Simulation summary

The (001) surface of Fe4Zn3 in I4/mmm (10.0 Å film) was studied in PBEsol, where its surface energy equals 1.1 J/m².

A substitutional gold impurity at the niobium site in β-W-type Nb3In (sublattice concentration 1/24) was studied in PBEsol, where its density of states within about 0.4 eV of the Fermi level equals 1.091 states/eV per atom.

RbLiZnO2 in C2/m was studied in SevenNet-0 (machine-learned potential), where its bulk modulus equals 50 GPa.

Experimentally, LaCoGe3 (I4mm) has a volume of 18.67 Å³/atom (diffraction). LaCoGe3 in I4mm, no. 107 was studied in PBEsol, where its volume equals 18 Å³ per atom.

Within r²SCAN+SOC, the (110) surface plane of MgY2Ag in P4/mmm, no. 123 (film 10.4 angstroms in thickness) is found to have a work function of 3.6 eV.

Ni2Cu2Al2In in Amm2, no. 38 was studied in PET-OMat-S (machine-learned potential), where its formation energy equals -0.2 eV per atom.

Within SCAN, a substitutional oxygen impurity at the fluorine site in barium hexafluoroplumbate in R-3m, no. 166 (8.33% O doping) is found to have a calculated gap between filled and empty levels of 2.331 eV.

Within HSE06, the (101) surface plane of Hf4NiAl in P4/mcc, no. 124 (film 6.1 angstroms in thickness) is found to have a work function of 3.8 eV.

The (110) surface plane of V2RhPt3 in Pmm2, no. 25 (film 8.7 angstroms in thickness) was studied in r²SCAN+SOC, where its work function equals 5.1 eV.

The (100) surface plane of Hg3Zn2Te5 in Imm2, no. 44 (film 8.9 angstroms in thickness) was studied in HSE12s (remark: doubtful: it includes the strain energy of another functional's geometry), where its surface energy equals 0.2 J/m².

Within HSE06, a neutral oxygen-site vacancy (site 4 of 6) in a sheet of HBiSe2O6 (30-atom host supercell) is found to have a calculated widest gap near the Fermi level of 3.495 eV and a calculated gap between filled and empty levels of 3.495 eV.

Within PBEsol, HfTaGa in Ima2, no. 46 is found to have a bulk modulus of 165 GPa.

K substituting for Y in ThSi2-type YSi2 in I41/amd (25% K) was studied in r²SCAN, where its lattice constant a equals 4.241 Å, its lattice constant c equals 13.40 Å, its mean distance from the doped site to its 12 nearest neighbours equals 3.174 Å and its change in volume per atom equals 4.749 %.

Within PBEsol, the (001) surface of Zr2PdSe6 in C2/m (10.1 Å film) is found to have a density of states within about 0.2 eV of the Fermi level of 0.601 states/eV per atom.

A substitutional calcium impurity at the lanthanum site (site 1 of 2) in La2CoSi in R3m, no. 160 (sublattice concentration 1/14) was studied in vdW-DF2, where its density of states within about 0.4 eV of the Fermi level equals 1.131 states/eV per atom.

Within LDA, the (11-20) surface plane of trigonal potassium hexahydridosilicate (film 5.3 angstroms in thickness) (remark: doubtful: it includes the strain energy of another functional's geometry) is found to have a surface energy of 0.5 J/m².

Within optB88-vdW, the (10-10) surface of Ti2Co3Si in P63/mmc (4.1 Å film) is found to have a density of states within about 0.2 eV of the Fermi level of 1.083 states/eV per atom.

Within r²SCAN, the (11-20) surface plane of TiNiAl2 in P3m1, no. 156 (film 9.8 angstroms in thickness) is found to have a mean distance to the nearest neighbour of 2.478 Å, a distance between the film's outermost nuclei of 8.806 Å and a shortest distance between two atoms of 2.340 Å.

Within r²SCAN, Au2Cu in P-62m, no. 189 is found to have a lattice constant a of 7.488 Å and a lattice constant c of 2.897 Å.

A substitutional platinum impurity at the palladium site in B2 PdAl (sublattice concentration 1/16) was studied in PBEsol, where its substitution energy equals -0.2 eV.

A substitutional phosphorus impurity at the selenium site (next to 1 As and 1 Se) in arsenic pentaselenide in Fdd2, no. 43 (sublattice concentration 1/20) was studied in M08-SO, where its calculated gap between filled and empty levels equals 3.516 eV.

FePt4Ni3 in I4/mmm, no. 139 was studied in HSE06, where its density of states within about 0.2 eV of the Fermi level equals 0.261 states/eV per atom, its spin polarisation near the Fermi level equals -20.86 % and its largest spin moment on one atom equals 3.692 μB.

A substitutional selenium impurity at the oxygen site (site 1 of 8) in HfNb2TiO8 in Pm, no. 6 (sublattice concentration 1/16) was studied in r²SCAN (remark: doubtful: the average over energy may be far from the value at the Fermi level itself, and can even change the other way), where its density of states within about 0.4 eV of the Fermi level equals 0.269 states/eV per atom.

Within r²SCAN+SOC, the (110) surface plane of MnP-type palladium monogermanide in Pnma, no. 62 (film 4.5 angstroms in thickness) is found to have a work function of 4.7 eV.